Na₃ScIr₂O₉ (P3̄m1, trigonal) was studied in r2SCAN, where its mean atomic volume equals 11.8 A^3/atom.
Lu₃GeB (Pm3̄m, cubic) was studied in r2SCAN, where its mean atomic volume equals 21.9 A^3/atom.
Within r2SCAN+U, dimolybdenum trioxide (Immm, orthorhombic) is found to have a mean atomic volume of 12.5 A^3/atom.
Within PBE, La₂Te₂S (Ibam, orthorhombic) is found to have a mean atomic volume of 33.8 A^3/atom.
barium tungsten oxide (P4/nbm, tetragonal) was studied in PBE0, where its mean atomic volume equals 16.9 A^3/atom.
Within r2SCAN, RbAuF4 (I4/mcm) is found to have a mean atomic volume of 19.0 A^3/atom. As measured, RbAuF4 (I4/mcm) has a volume of 18.86 Å³/atom (diffraction).
FeCo₅Ge₄ (Cm, monoclinic) was studied in PBE, where its mean atomic volume equals 13.1 A^3/atom.
Ba3Au2H8 (I4/mmm) was studied in r2SCAN, where its mean atomic volume equals 14.9 A^3/atom.